DFT results

monoclinic Ag2NOF7 (P21) / HSE / calculated band gap 2.69 eV
cubic Sc3AsSe3 (Pm-3m) / r²SCAN / shear modulus 53 GPa / Young's modulus 130 GPa
CsCuGeSe3 (P2221) / r²SCAN / lattice thermal conductivity along a at 300 K by the Boltzmann equation in r2SCAN 1.35 W/(m K) / lattice thermal conductivity along b at 300 K by the Boltzmann equation in r2SCAN 0.89 W/(m K) / lattice thermal conductivity along c at 300 K by the Boltzmann equation in r2SCAN 1.53 W/(m K) / free path beyond which half of the heat is carried at 300 K by the Boltzmann equation in r2SCAN 22.0 nm / mean lattice thermal conductivity with one isotope of each element at 300 K by the Boltzmann equation in r2SCAN 1.28 W/(m K) / share of the heat-carrying phonons' scattering that is by four-phonon collisions at 300 K by the Boltzmann equation in r2SCAN 10.5 %
monoclinic Ca7(CN2)3F8 (C2/m) / r²SCANh / electronic permittivity 2.61 / lowest optical vibration at Γ 31 cm⁻¹ / highest vibration at Γ, with the longitudinal shift 2197 cm⁻¹
Ti3GeC2 (P63/mmc) / r²SCAN, from the Fermi surface / mean plasma frequency 4.29 eV
hexagonal lanthana (P-3m1) / r²SCAN / bulk modulus 122 GPa; vs measured: bulk modulus 102 GPa (powder, high-pressure X-ray diffraction)
triclinic aluminium vanadate (P-1) / r²SCAN+U / shear modulus 60 GPa / Young's modulus 155 GPa
cubic LaZn13 (Fm-3c), spin-orbit: if heavy / r²SCAN / resistivity at 300 K of a square wire 8 nm wide in r2SCAN, with any correction for spin-orbit coupling 46.2 μΩ cm
cubic HfPt2 (Fm-3m) / r²SCAN / formation energy -0.80 eV per atom
α-tin monoselenide / r²SCAN / bulk modulus 25 GPa; vs measured: bulk modulus 31 GPa (isothermal)
TiSe5 (Fmm2) / r²SCAN+D4 / calculated band gap 0.00 eV
Mg2SeS (R-3m), (10-17) surface / r²SCAN+rVV10 (remark: may be polar) / surface energy 0.95 J/m²
cubic magnesium telluride (F-43m), temperature: 300 / r²SCAN+rVV10 / lattice thermal conductivity along c at 300 K by the Boltzmann equation in r2SCAN 15.37 W/(m K)
TlAl3Te5 (R32) / r²SCAN / shear modulus 13 GPa / Young's modulus 33 GPa
rhombohedral VCr2MnAl (R3m), (10-11) surface plane / r²SCAN (remark: may be polar) / surface energy 2.43 J/m²
Li2CaO (P4/nmm), (112) surface / r²SCAN (remark: perhaps lowered by a distortion) / surface energy 0.57 J/m²
Hf3B4N (R-3m) / r²SCAN / formation energy -1.25 eV per atom
triclinic HoS2 (P-1) / r²SCAN / shear modulus 28 GPa / Young's modulus 70 GPa
orthorhombic ScSbO4 (Pnc2) / Boltzmann equation in r²SCAN / share of the lattice thermal conductivity that is tunnelling between modes at 300 K by the Boltzmann equation in r2SCAN 1.69 % / ratio of the best direction's lattice thermal conductivity to the worst's at 300 K by the Boltzmann equation in r2SCAN 1.12 / lattice thermal conductivity in its worst direction at 300 K by the Boltzmann equation in r2SCAN 16.99 W/(m K) / mean width of the phonons, as a share of their frequency, at 300 K by the Boltzmann equation in r2SCAN 0.95 % / mean lattice thermal conductivity at 300 K by the Boltzmann equation in r2SCAN 18.00 W/(m K)
TiNb2 (P-3m1), (11-21) surface / r²SCAN+rVV10 / surface energy 2.47 J/m²
CrB-type calcium monosilicide, spin-orbit: if heavy / r²SCAN / resistivity at 300 K of a square wire 8 nm wide in r2SCAN, with any correction for spin-orbit coupling 42.4 μΩ cm / product of density and phonon-limited resistivity at 300 K 88.4 μΩ cm g/cm³
monoclinic ZrV3O8 (Pc) / r²SCAN+U / largest atomic moment 0.84 μB / magnetisation 0.29 T / lead of parallel spins over the best other order 1 meV per magnetic atom
cubic V6PdBe (Pm-3) / r²SCAN / magnetic moment 0.00 μB per atom
trigonal TlSbAsO6 (P312) / G0W0@r²SCAN / narrowing of the bands at the Fermi level by G0W0 from r2SCAN -5 % / occupied bandwidth by G0W0 from r2SCAN 9.93 eV / quasiparticle weight Z at the Fermi level by G0W0 from r2SCAN 0.57